Calculated properties

DFT-PBEsol predicts that ScNi5 (P6/mmm) (-2.4% uniaxial strain along [0001]) has a N(E) within ~0.2 eV of EF of 0.984 states/eV per atom, a spin polarization near the Fermi level of -28.93 % and a largest local magnetic moment (spin contribution) of 0.382 Bohr magnetons.
When NbC (Fm-3m) is measured, the shear modulus is 200 GPa (cubic, 293 K), the Young's modulus is 455 GPa (nanoindentation), the C11 is 620 GPa (rock salt, single crystal) and the C12 is 200 GPa (rock salt, single crystal). WC gives rock-salt NbC (Fm-3m) a N(E) within ~0.2 eV of EF of 0.363 states/eV per atom, a mean carrier speed at the Fermi energy of 8.156 10⁵ m/s, a Hill-averaged shear modulus GH of 211.4 GPa, a Hill-averaged Young's modulus of 519.1 GPa, an elastic stiffness coefficient c11 of 701.0 GPa and an elastic stiffness coefficient c12 of 126.3 GPa.
DFT-PBEsol predicts that CuSnP₂ (I4̄2d, #122) has a N(E) within ~0.2 eV of EF of 0.483 states/eV per atom.
DFT-PBEsol gives post-perovskite calcium iridate a N(E) within ~0.2 eV of EF of 0.568 states/eV per atom, a spin polarization near the Fermi level of -9.57 % and a largest local magnetic moment (spin contribution) of 0.230 Bohr magnetons.